Calculated properties

La2HfTiO7 in Imma, orthorhombic; DFT (PBE) (remark: doubtful); electron effective mass 1.47 m0
2H β-gallium selenide, 2D sheet, 2 layers thick; DFT-LDA; electron effective mass 0.13 m0
Tl4In4I3ClBr4 in I4mm, tetragonal; DFT (PBE); electron effective mass 0.20 m0
MgZnCd2F8 in Immm; GLLB-SC; electron effective mass 0.56 m0
MgHg3Zn4S8 in R3m, rhombohedral; r2SCAN meta-GGA; electron effective mass 0.14 m0
fergusonite yttrium niobate in C2/c, monoclinic; DFT (PBEsol) (remark: doubtful); electron effective mass 1.33 m0
CdZnCl2Br2 in Cm, sheet, 1 layer; PBE+D3(BJ); electron effective mass 0.40 m0
InGa2Al2As2P3 in Cm; WC; electron effective mass 0.09 m0
Hf2Ti2N4BrCl3 in Pm, monoclinic; DFT-LDA (remark: doubtful); electron effective mass 0.48 m0
Sn2Ge2S3Te in Pm, monoclinic; rSCAN (remark: doubtful); electron effective mass 0.24 m0
HfSnGe4Si2O16 in C2/m, monoclinic; DFT (PBEsol); electron effective mass 0.31 m0
W2Mo2SeSTe6 in Pm, monoclinic; GLLB-SC; electron effective mass 0.56 m0
Al6Sb2PAs3 in P31m; DFT (PBEsol); electron effective mass 0.13 m0
TaPO5 in P4/nmm, tetragonal; DFT (PBEsol) (remark: doubtful); electron effective mass 1.05 m0
CdMg2HgSTe3 in Pmm2, orthorhombic; DFT (PBE); electron effective mass 0.11 m0
3R-molybdenum diselenide in R3m, rhombohedral; DFT-LDA; electron effective mass 0.61 m0; vs experimental value: MoSe2 (1H monolayer, P63/mmc): electron mass 0.8 m_e (monolayer, temperature dependence of Shubnikov-de Haas oscillation amplitude)
ZrPtS2Se2 in Pm; DFT (PBE) (remark: doubtful); electron effective mass 0.56 m0
TiSn2S6 in C2/m, monoclinic; GLLB-SC; electron effective mass 0.78 m0
PdPt3S4 in Fmmm; r2SCAN+rVV10; electron effective mass 0.80 m0
AlCl3 in C2/m, sheet, 1 layer; r2SCAN+D3(BJ); electron effective mass 1.33 m0
ordered Sb2Se0.25S2.75 in Pm, monoclinic; r2SCAN+D3(BJ); electron effective mass 0.47 m0
AlInO3 in R3c, rhombohedral; r2SCAN+D3(BJ); electron effective mass 0.30 m0
Ge2CO2 in I-4m2, sheet, 1 layer; DFT-LDA; electron effective mass 0.32 m0
titanium dioxide in P42/nmc, tetragonal; DFT (PBEsol); electron effective mass 0.69 m0; vs experimental value: TiO2 (anatase, I41/amd): electron mass 1 m_e (approximate)